Calculated properties

When CsZnSb (P-6m2) is calculated with r²SCAN+rVV10, the heat of formation is -0.5 eV atom⁻¹.
When HfMoC2 (R-3m) is calculated with r²SCAN, the heat of formation is -0.5 eV atom⁻¹.
When TiTa4C5 (I4/m) is calculated with r²SCAN, the heat of formation is -0.8 eV atom⁻¹.
When SrAu2Si2 (P4/nmm) is calculated with r²SCAN, the heat of formation is -0.5 eV atom⁻¹.
When AcSnGe (Cmcm) is calculated with r²SCAN, the heat of formation is -0.7 eV atom⁻¹.
When BaIn6Sb2 (P4/mmm) is calculated with r²SCAN, the heat of formation is -0.3 eV atom⁻¹.
When NaLi2Sb (Pmm2) is calculated with r²SCAN, the heat of formation is -0.6 eV atom⁻¹.
When PdP4 (C2/m) is calculated with r²SCAN, the heat of formation is -0.2 eV atom⁻¹.
When thortveitite-type In2Ge2O7 is calculated with r²SCAN, the heat of formation is -1.8 eV atom⁻¹.
We ran r²SCAN on Cu4Zn3Ge (Im-3m) and found that its heat of formation is 0.0 eV atom⁻¹.
As measured, MgBr2 (P-3m1) has a formation enthalpy of -1.811 eV/atom (hexagonal, 298 K). We ran optB86b-vdW on MgBr2 (P-3m1) and found that its heat of formation is -1.5 eV atom⁻¹.
We ran r²SCAN+rVV10 on IrAsS (Pca21) and found that its heat of formation is -0.7 eV atom⁻¹.
When CaMg2OsH8 (P-3m1) is calculated with r²SCAN, the heat of formation is -0.5 eV atom⁻¹.
When BaSi (Cmcm) is measured, the formation enthalpy is -100.2 kJ/mol (powder, Knudsen effusion vapour pressures). We ran r²SCAN+rVV10 on BaSi (Cmcm) and found that its heat of formation is -0.6 eV atom⁻¹.
We ran r²SCAN+rVV10 on TiOF2 (P4mm) and found that its heat of formation is -3.5 eV atom⁻¹.
We ran r²SCAN+rVV10 on MgSb2Se4 (Fd-3m) and found that its heat of formation is -0.5 eV atom⁻¹.
We ran r²SCAN+rVV10 on Rb2AgTaS4 (Fddd) and found that its heat of formation is -1.2 eV atom⁻¹.
We ran r²SCAN on Cu6P2S (I4/mmm) and found that its heat of formation is -0.1 eV atom⁻¹.
We ran r²SCAN+rVV10 on PbGe2Se2S (Ama2) and found that its heat of formation is -0.3 eV atom⁻¹.
When Sr3PbO4 (R3m) is calculated with r²SCAN, the heat of formation is -2.5 eV atom⁻¹.
We ran r²SCAN on Ba6HgSn3Ta2O18 (I4/m) and found that its heat of formation is -2.7 eV atom⁻¹.
We ran r²SCAN on Th2CP (R-3m) and found that its heat of formation is -1.1 eV atom⁻¹.
When TbTl7 (P4/mmm) is calculated with r²SCAN, the heat of formation is -0.1 eV atom⁻¹.
When BiCuOS (P4/nmm) is calculated with HSE06, the heat of formation is -0.7 eV atom⁻¹.